When Ta4V13Cr3B16 [Pmmm] is calculated with r2SCAN meta-GGA, the incompressibility is 267 GPa. When SrCa7V6O14 [R-3] is calculated with r²SCAN+U, the incompressibility is 137 GPa. When Rb8Ba6Lu6SnTe7O42 [R-3] is calculated with r2SCAN meta-GGA, the incompressibility is 142 GPa. We ran r2SCAN meta-GGA on CaGeO3 perovskite [Pnma] and found that its incompressibility is 199 GPa. Experiment gives it a bulk modulus of 198 GPa (orthorhombic GdFeO3-type perovskite, ceramic, ultrasonic measurement). When Mg4CoNi [F-43m] is calculated with r2SCAN meta-GGA, the incompressibility is 63 GPa. When aluminum niobate [Pbcn] is calculated with r2SCAN meta-GGA, the incompressibility is 249 GPa. When TiV3B8 [P6/mmm] is calculated with r2SCAN meta-GGA, the incompressibility is 286 GPa. We ran r²SCAN+rVV10 on Zn2SeS [I-42d] and found that its incompressibility is 74 GPa. When NaTlBr4 [P2_12_12_1] is calculated with r²SCAN+rVV10, the incompressibility is 15 GPa. We ran r²SCAN+rVV10 on β-indium monoselenide and found that its incompressibility is 28 GPa. Measurements on InSe (3-layer polytype, R3m) find a bulk modulus of 35 GPa (ultrasonic measurement). When Cr3BeP2 [Pmc2_1] is calculated with r2SCAN meta-GGA, the incompressibility is 114 GPa. We ran r2SCAN meta-GGA on B2 nitinol [Pm-3m] and found that its incompressibility is 175 GPa. In the lab, TiNi (Pm-3m) shows a bulk modulus of 140 GPa (B2). When SrMn2Co2Al2Si2 [P4mm] is calculated with r2SCAN meta-GGA, the incompressibility is 84 GPa. We ran r²SCAN+rVV10 on NaCdInBi2 [P2/m] and found that its incompressibility is 27 GPa. When Ba3Sr13Al8Ru8O48 [R3m] is calculated with r2SCAN meta-GGA, the incompressibility is 183 GPa. We ran r2SCAN meta-GGA on Nb3Al [P4/mmm] and found that its incompressibility is 165 GPa. When Nb3Al (Pm-3n) is measured, the bulk modulus is 177 GPa (powder). We ran r²SCAN+rVV10 on PbMgCd4O2(OH)6F4 [Pm] and found that its incompressibility is 98 GPa. When CaCoSi [P4/nmm] is calculated with r2SCAN meta-GGA, the incompressibility is 65 GPa. We ran r2SCAN meta-GGA on Ba2Sb2O5 [Pnma] and found that its incompressibility is 41 GPa. When Li3Co3Ga4 [P-3] is calculated with r2SCAN meta-GGA, the incompressibility is 47 GPa. When CuO [Cc] is calculated with r²SCAN+U, the incompressibility is 160 GPa. We ran r2SCAN meta-GGA on Cu15O12(AsO4)2 [P-1] and found that its incompressibility is 149 GPa. We ran r2SCAN meta-GGA on Sc4Co2Pd5Sn4 [P-42m] and found that its incompressibility is 124 GPa. When Cr3Mo3N5 [Cm] is calculated with r2SCAN meta-GGA, the incompressibility is 300 GPa. We ran r2SCAN meta-GGA on Cu2Cr3TeS4 [P6/mmm] and found that its incompressibility is 53 GPa. We ran r2SCAN meta-GGA on V2Rh5Ga2Al [R-3m] and found that its incompressibility is 208 GPa. When Zr2Fe2In [Cmmm] is calculated with r2SCAN meta-GGA, the incompressibility is 107 GPa. We ran r²SCAN+rVV10 on K2Li10Ca7B48F12 [P4/mmm] (spin-paired calculation) and found that its incompressibility is 103 GPa. When CaMn2As2 [P-3m1] is calculated with r2SCAN meta-GGA, the incompressibility is 59 GPa. When CuFeSc2O5 [P-6m2] is calculated with r²SCAN+U+rVV10, the incompressibility is 176 GPa. We ran r²SCAN+rVV10 on Tl2CuFeGa2Te6 [P-4m2] and found that its incompressibility is 40 GPa. We ran r2SCAN meta-GGA on LuMn2Ge2 [I4/mmm] and found that its incompressibility is 82 GPa.